DFT results

## K2AuF4 in C2/m
GGA-PBE results
average volume per atom: 18 A^3/atom

## WZ aluminum arsenide
GW (G0W0@PBE) results
calculated VBM–CBM gap: 2.4 eV
experiment: AlAs (cubic, F-43m): band gap = 2.16 eV (indirect)

## Mg3HgSTe3 in Pmm2, +1% uniaxial strain along [100]
PBE0+D3(BJ)-ATM results
calculated smallest direct gap: 2.638 eV

## Fe3Pt2Ni7 in Pmmm
MACE-MPA-0 (machine-learned potential) results
remark: without LO-TO splitting
highest Γ-point phonon frequency: 261 cm^-1

## Re4S5Se3 in Pm
PBE+D3(BJ) results
enthalpy of formation: -0.4 eV per atom

## manganese phosphorus trisulfide in C2/m
LDA results
maximum atom-resolved spin moment: 4.328 Bohr magnetons
experiment: ordered moment = 4.43 μB (monoclinic layered, antiferromagnetic, for Mn, neutron powder diffraction)

## Mg5Cd3S8 in P222, +0.5% uniaxial strain along [100]
GGA-PBEsol results
average volume per atom: 23 A^3/atom

## K8SeS3 in Pm-3m
r²SCAN results
remark: doubtful: it includes the strain energy of another functional's geometry
enthalpy of formation: -1.3 eV per atom

## ZrSiC2 in R3m, +1.5% uniaxial strain along [0001]
HSE06@PBE results
calculated VBM–CBM gap: 1.8 eV

## Ba2ZrTiO6 in P4mm, +2% biaxial strain in the (001) plane, other dimensions held
PET-OMAD-S (machine-learned potential) results
strain energy: 12.20 meV/atom
⟨σ∥⟩ (tension positive): 6.783 GPa

## Pb6Se5Te in P3m1
HSE results
calculated VBM–CBM gap: 1.4 eV

## Mg3CTe in Pm-3m, +2.4% biaxial strain in the (001) plane
LDA results
calculated smallest direct gap: 0.521 eV

## PdPt2Co3O6 in C2/m, at 16 GPa
GGA-PBEsol results
density of electronic states g(E) within roughly 0.4 eV on either side of the Fermi level: 0.249 states/eV per atom

## monoclinic HfO2 in P21/c, +3% biaxial strain in the (001) plane
HSE06@PBE results
calculated smallest direct gap: 5.837 eV
experiment: unstrained HfO2 (monoclinic, P21/c): smallest direct gap = 5.61 eV (powder, 300 K, diffuse reflectance)

## SiGe in R3m, +2.4% biaxial strain in the (0001) plane
GGA-PBE results
frequency of the lowest Γ-point optical mode (negative values denote imaginary frequencies): 91.95 cm^-1

## wurtzite indium nitride, -1.5% uniaxial strain along [0001]
GGA-PBE results
mean lateral strain ε_lat: 0.403 %